Simulation summary

Q: What does GW (G₀W₀@PBE) give for rock-salt SrSe ((001) biaxial strain, ε = -3.6%)?
A: The computed band gap is 3.22 eV.
In experiments on unstrained SrSe (NaCl type, Fm-3m), the optical gap is 3.73 eV (300 K, absorption edge).

Task: estimate the GGA-PBEsol result for cubic CaF₂ (Fm3̄m) (at 8 gigapascals).
Answer: shear modulus (Hill average) 49.00 GPa, Young's modulus (Hill average) 129.6 GPa, elastic constant C11 208.6 GPa, elastic constant C12 78.56 GPa and elastic constant C44 40.51 GPa
Experiment gives CaF2 (Fm-3m) at ambient pressure a Young's modulus of 96 GPa, a C12 of 44.01 GPa (single crystal) and a C44 of 33.92 GPa (single crystal). Experiment gives CaF2 (cubic, Fm-3m) at ambient pressure a C11 of 164 GPa (single crystal, 298 K). Experiment gives CaF2 (fluorite, Fm-3m) at ambient pressure a shear modulus of 42.5 GPa.

Task: estimate the GGA-PBEsol result for rock-salt SrTe (Fm3̄m) (at 1 gigapascals).
Answer: elastic constant C44 14.76 GPa, Poisson's ratio (Hill average) 0.258, longitudinal speed of sound in a polycrystal 3.734 km/s, transverse speed of sound in a polycrystal 2.132 km/s and elastic Debye temperature 215.6 K

Task: estimate the GGA-PBEsol result for cubic C (Fd3̄m) (at 8 gigapascals).
Answer: volume 5.5 Å³ per atom
As measured, C (Fd-3m) at ambient pressure has a volume of 5.67 Å³/atom (diffraction).

Q: What does GGA-PBEsol give for magnesite (MgCO3) (R-3c) (-1% biaxial strain in the (0001) plane)?
A: The mean electron mass is 1.18 electron masses.

Task: estimate the r²SCAN result for tetragonal TaZrC₂ (P4/mmm).
Answer: volume 12.0 Å³ per atom

Task: estimate the PET-OMat-S (machine-learned potential) result for B2 VRu.
Answer: energy of formation -0.22 eV per atom

Q: What does PET-OMAD-S (machine-learned potential) give for orthorhombic ZrScNi₄Si₄ (Cmmm)?
A: The volume is 13.5 Å³ per atom.

Q: What does LDA give for hexagonal BN (P6̄m2) (at 1.5 gigapascals)?
A: The volume is 8.2 Å³ per atom.
Experimentally, BN (F-43m) at ambient pressure has a volume of 5.91 Å³/atom (diffraction).

Q: What does GGA-PBEsol give for tetragonal ordered Sc₀.₅In₀.₅N (P4/mmm) (remark: doubtful)?
A: The static permittivity is 65.5.

Q: What does r²SCAN+SOC give for trigonal Ti₂AgAl (P3m1)?
A: The volume is 16.8 Å³ per atom.

Q: What does SevenNet-l3i5 (machine-learned potential) give for NaInO2 (R-3m) (+2.4% biaxial strain in the (0001) plane)?
A: The energy relative to the unstrained cell is 11.08 meV/atom and the mean in-plane stress, positive in tension is 5.519 GPa.

Q: What does LAK give for Cr3Si-type Ti₃Pt?
A: The density of states within about 0.2 eV of the Fermi level is 1.135 states/eV per atom.

Task: estimate the GGA-PBEsol result for C15 LaNi₂ (Fd3̄m).
Answer: electron-phonon coupling constant λ 0.327 and electrons' mean free path at 300 K 5.083 nm

Task: estimate the GGA-PBE result for hexagonal WC (remark: without LO-TO splitting).
Answer: top optical phonon 601 cm⁻¹

Task: estimate the PBEsol on HSE06 bands + SOC result for macedonite (PbTiO₃) ((001) biaxial strain, ε = +0.8%).
Answer: hole mobility at 300 K (mean over directions) 80.66 cm²/(V s), hole mobility at 300 K (in the strained plane, on average) 100.7 cm²/(V s) and hole mobility at 300 K (normal to the strained plane) 40.52 cm²/(V s)

Task: estimate the HSE06@PBE result for cubic Be₃CdTe₄ (P4̄3m).
Answer: computed band gap 2.55 eV

Task: estimate the r²SCAN result for lonsdaleite Si.
Answer: volume 20.1 Å³ per atom
Experimentally, Si (Fd-3m) has a volume of 20.02 Å³/atom (298 K, diffraction).

Q: What does GGA-PBEsol give for tetragonal ordered CdS₀.₅Se₀.₅ (P4̄m2) (+2% axial strain in the [001] direction)?
A: The computed band gap is 0.64 eV.

Task: estimate the r²SCAN result for cubic TaNb₂ (Fd3̄m) (in the TaV₂ lattice).
Answer: resistivity at 300 K 13.3 μΩ cm

Task: estimate the HSE06+D3(BJ) result for rhombohedral Sr₂NH (R3̄m).
Answer: computed smallest direct gap 2.781 eV

Task: estimate the PET-OMat-S (machine-learned potential) result for tetragonal ordered Hf₀.₂₅Zr₀.₅Ti₀.₂₅N (P4/mmm).
Answer: shear modulus (Hill average) 133.6 GPa, Young's modulus (Hill average) 339.1 GPa, elastic constant C11 497.8 GPa, elastic constant C12 119.9 GPa, elastic constant C13 118.0 GPa and elastic constant C33 497.4 GPa

Task: estimate the GGA-PBEsol result for AuInSb (P4/nmm).
Answer: lowest optical phonon at the zone centre (negative if imaginary) 49.28 cm⁻¹

Q: What does GGA-PBEsol give for rhombohedral PtSnO₂ (R3̄m)?
A: The resistivity times mean free path, ρλ (in the basal plane) is 10.43 10⁻¹⁶ Ω m², the resistivity times mean free path, ρλ (along c) is 46.11 10⁻¹⁶ Ω m², the Poisson's ratio (Hill average) is 0.412, the longitudinal speed of sound in a polycrystal is 4.021 km/s, the transverse speed of sound in a polycrystal is 1.552 km/s and the elastic Debye temperature is 215.0 K.

Task: estimate the GGA-PBEsol result for hexagonal TiGe (P6₃/mmc).
Answer: resistivity times mean free path, ρλ (along c) 31.12 10⁻¹⁶ Ω m²

Q: What does GGA-PBE give for rock-salt HfN?
A: The density of states within about 0.4 eV of the Fermi level is 0.304 states/eV per atom.

Q: What does GGA-PBEsol give for wurtzite AlN (P6₃mc)?
A: The volume is 10.5 Å³ per atom.
Experimentally, it has a volume of 10.43 Å³/atom (diffraction).

Q: What does GGA-PBEsol give for hexagonal La2O2S (P-3m1)?
A: The bulk modulus is 108 GPa.

Q: What does PBE+D3(BJ) give for B1 KI?
A: The volume is 43.0 Å³ per atom.
When it is measured, the volume is 44.09 Å³/atom (diffraction).

Task: estimate the r²SCAN result for hexagonal NiTe (P6₃/mmc) (in the PdTe lattice) (remark: doubtful).
Answer: density of states within about 0.2 eV of the Fermi level 0.724 states/eV per atom

Task: estimate the HSE06@PBE result for rhombohedral BaHgO₂ (R3̄m).
Answer: computed smallest direct gap 4.038 eV

Q: What does GGA-PBEsol give for CaAl2Si2 (P-3m1)?
A: The volume is 20.6 Å³ per atom.
In the lab, it shows a volume of 21.11 Å³/atom (diffraction).